DFT results

rhombohedral AlTe (R-3m, no. 166) / HSE06+D3 / volume: 29.5 Å^3/atom
monoclinic KNb₈O₁₄ (C2/m, no. 12) / DFT-r2SCAN / volume: 12.3 Å^3/atom
CsLuAu2Sb2 (P63/mmc) / DFT-PBEsol / volume: 29.0 Å^3/atom
monoclinic LaO₆Sr₂Ta (P2₁/c, no. 14) / DFT-r2SCAN / volume: 15.1 Å^3/atom
tetragonal CaGa₂Mg (I-42d, no. 122) / r²SCAN+rVV10 / volume: 26.1 Å^3/atom
hexagonal La₂O₆W (P-62c, no. 190) / r²SCAN+U / volume: 14.8 Å^3/atom [lab value: La2O6W (Pmn21): volume 15.04 Å³/atom (298 K, diffraction)]
cubic GdH₆LiRb₂ (Fm-3m, no. 225) / DFT-r2SCAN / volume: 16.9 Å^3/atom
hexagonal B₄SiTa₃ (P-6m2, no. 187) / DFT-r2SCAN / volume: 10.8 Å^3/atom
LiHf3N4 (R-3m) / DFT-r2SCAN / volume: 11.5 Å^3/atom
Ta3V10S25 (P-3m1) / DFT-r2SCAN / volume: 19.1 Å^3/atom
orthorhombic BiNaO₄Ti (Pbcm, no. 57) / r²SCAN+rVV10 / volume: 13.4 Å^3/atom
hexagonal Al₃CaFe₂ (P6/mmm, no. 191) / DFT-r2SCAN / volume: 17.1 Å^3/atom